Simulation summary

MoSc₂O₆ [No. 150] (element: O) was studied in r2SCAN, harmonic, where its lowest zone-center optical phonon frequency from r2SCAN (imaginary modes shown as negative) equals 40 cm-1, its r2SCAN maximum zone-center phonon frequency without the nonanalytic correction equals 816 cm-1, its lowest cell-doubling phonon frequency (r2SCAN, negative if imaginary) equals 57 cm-1, its frequency of the most unstable phonon mode from r2SCAN (negative, or 0 if all modes are stable) equals 0 cm-1, its r²SCAN maximum phonon frequency ω_max equals 816 cm-1 and its ⟨ω_ph⟩ (r2SCAN) equals 376 cm-1.
Within r2SCAN+rVV10, harmonic, Si₂Te [No. 59] is found to have a lowest zone-center optical phonon frequency from r2SCAN (imaginary modes shown as negative) of -35 cm-1, a r2SCAN maximum zone-center phonon frequency without the nonanalytic correction of 499 cm-1, a lowest cell-doubling phonon frequency (r2SCAN, negative if imaginary) of -46 cm-1, a frequency of the most unstable phonon mode from r2SCAN (negative, or 0 if all modes are stable) of -46 cm-1 and a r²SCAN maximum phonon frequency ω_max of 504 cm-1.
Within r2SCAN, harmonic, Sn₃GeO₅ [No. 4] is found to have a lowest zone-center optical phonon frequency from r2SCAN (imaginary modes shown as negative) of 33 cm-1, a r2SCAN maximum zone-center phonon frequency without the nonanalytic correction of 757 cm-1, a lowest cell-doubling phonon frequency (r2SCAN, negative if imaginary) of 21 cm-1, a frequency of the most unstable phonon mode from r2SCAN (negative, or 0 if all modes are stable) of 0 cm-1, a r²SCAN maximum phonon frequency ω_max of 760 cm-1 and a ⟨ω_ph⟩ (r2SCAN) of 295 cm-1.
Hf₅K₄O₁₂ [No. 164] was studied in r2SCAN, harmonic, where its lowest zone-center optical phonon frequency from r2SCAN (imaginary modes shown as negative) equals -2 cm-1, its r2SCAN maximum zone-center phonon frequency without the nonanalytic correction equals 898 cm-1, its lowest cell-doubling phonon frequency (r2SCAN, negative if imaginary) equals 35 cm-1 and its r²SCAN maximum phonon frequency ω_max equals 898 cm-1.
Al₃Cu₂Ca [No. 191] was studied in r2SCAN, harmonic, where its lowest zone-center optical phonon frequency from r2SCAN (imaginary modes shown as negative) equals 116 cm-1, its r2SCAN maximum zone-center phonon frequency without the nonanalytic correction equals 424 cm-1, its lowest cell-doubling phonon frequency (r2SCAN, negative if imaginary) equals 57 cm-1, its frequency of the most unstable phonon mode from r2SCAN (negative, or 0 if all modes are stable) equals 0 cm-1, its r²SCAN maximum phonon frequency ω_max equals 443 cm-1 and its ⟨ω_ph⟩ (r2SCAN) equals 204 cm-1.
Within r2SCAN, harmonic, calcium carbodiimide [No. 166] is found to have a lowest zone-center optical phonon frequency from r2SCAN (imaginary modes shown as negative) of 249 cm-1, a r2SCAN maximum zone-center phonon frequency without the nonanalytic correction of 2070 cm-1, a lowest cell-doubling phonon frequency (r2SCAN, negative if imaginary) of 36 cm-1, a frequency of the most unstable phonon mode from r2SCAN (negative, or 0 if all modes are stable) of 0 cm-1, a r²SCAN maximum phonon frequency ω_max of 2222 cm-1 and a ⟨ω_ph⟩ (r2SCAN) of 550 cm-1. In the lab, it shows a highest zone-centre phonon of 2031 cm⁻¹ (powder, IR absorption).
Within r2SCAN, harmonic, V₂TlCl₈ [No. 2] (element: Tl) is found to have a lowest zone-center optical phonon frequency from r2SCAN (imaginary modes shown as negative) of -5 cm-1, a r2SCAN maximum zone-center phonon frequency without the nonanalytic correction of 378 cm-1, a lowest cell-doubling phonon frequency (r2SCAN, negative if imaginary) of -17 cm-1, a frequency of the most unstable phonon mode from r2SCAN (negative, or 0 if all modes are stable) of -17 cm-1 and a r²SCAN maximum phonon frequency ω_max of 404 cm-1.
Within r2SCAN+rVV10, harmonic, Gd₄Te₇ [No. 3] is found to have a lowest zone-center optical phonon frequency from r2SCAN (imaginary modes shown as negative) of 32 cm-1, a r2SCAN maximum zone-center phonon frequency without the nonanalytic correction of 153 cm-1, a lowest cell-doubling phonon frequency (r2SCAN, negative if imaginary) of 25 cm-1, a frequency of the most unstable phonon mode from r2SCAN (negative, or 0 if all modes are stable) of 0 cm-1, a r²SCAN maximum phonon frequency ω_max of 161 cm-1 and a ⟨ω_ph⟩ (r2SCAN) of 100 cm-1.
defect chalcopyrite mercury gallium sulfide (element: Hg) was studied in r2SCAN, harmonic, where its lowest zone-center optical phonon frequency from r2SCAN (imaginary modes shown as negative) equals 54 cm-1, its r2SCAN maximum zone-center phonon frequency without the nonanalytic correction equals 364 cm-1, its lowest cell-doubling phonon frequency (r2SCAN, negative if imaginary) equals 33 cm-1, its frequency of the most unstable phonon mode from r2SCAN (negative, or 0 if all modes are stable) equals 0 cm-1, its r²SCAN maximum phonon frequency ω_max equals 387 cm-1 and its ⟨ω_ph⟩ (r2SCAN) equals 208 cm-1.
Within r2SCAN, harmonic, In₅CuCa [No. 123] is found to have a lowest zone-center optical phonon frequency from r2SCAN (imaginary modes shown as negative) of 57 cm-1, a r2SCAN maximum zone-center phonon frequency without the nonanalytic correction of 193 cm-1, a lowest cell-doubling phonon frequency (r2SCAN, negative if imaginary) of 29 cm-1, a frequency of the most unstable phonon mode from r2SCAN (negative, or 0 if all modes are stable) of 0 cm-1, a r²SCAN maximum phonon frequency ω_max of 195 cm-1 and a ⟨ω_ph⟩ (r2SCAN) of 103 cm-1.
Within r2SCAN, harmonic, Li2BaI4 [Cccm] is found to have a lowest zone-center optical phonon frequency from r2SCAN (imaginary modes shown as negative) of 25 cm-1, a r2SCAN maximum zone-center phonon frequency without the nonanalytic correction of 330 cm-1, a lowest cell-doubling phonon frequency (r2SCAN, negative if imaginary) of 16 cm-1, a frequency of the most unstable phonon mode from r2SCAN (negative, or 0 if all modes are stable) of 0 cm-1, a r²SCAN maximum phonon frequency ω_max of 339 cm-1 and a ⟨ω_ph⟩ (r2SCAN) of 119 cm-1.
Within r2SCAN, harmonic, AlInNa₂Te₄ [No. 82] is found to have a lowest zone-center optical phonon frequency from r2SCAN (imaginary modes shown as negative) of 37 cm-1, a r2SCAN maximum zone-center phonon frequency without the nonanalytic correction of 314 cm-1, a lowest cell-doubling phonon frequency (r2SCAN, negative if imaginary) of 13 cm-1, a frequency of the most unstable phonon mode from r2SCAN (negative, or 0 if all modes are stable) of 0 cm-1, a r²SCAN maximum phonon frequency ω_max of 331 cm-1 and a ⟨ω_ph⟩ (r2SCAN) of 127 cm-1.